formula  symmetry  case  expt.  method  remark  result
Pd4AgAuSn2  P4/mmm  1 + 1 superlattice  -  HSE  doubtful: it includes the strain energy of another functional's geometry  formation energy per atom -0.53 eV/atom
wurtzite cadmium monosulfide  -  -  shear modulus 15 GPa, Young's modulus 42 GPa (hexagonal, polycrystal, 293 K), C11 85.65 GPa (hexagonal, single crystal, 298 K), C12 58.1 GPa (hexagonal, single crystal, constant electric field), C13 46.15 GPa (wurtzite), C33 93.8 GPa  PET-OMAD-S (machine-learned potential)  -  arithmetic mean of the Voigt and Reuss shear moduli 16.60 GPa; VRH Young's modulus 45.60 GPa; C11 83.29 GPa; C12 52.24 GPa; C13 44.05 GPa; C33 94.22 GPa
AgSb  No. 51  -  -  r²SCAN  -  D(E) averaged from about 0.4 eV below to about 0.4 eV above EF 0.347 states/eV per atom
CoNiSn  No. 63  -  -  r²SCAN  -  calculated band-gap energy 0.00 eV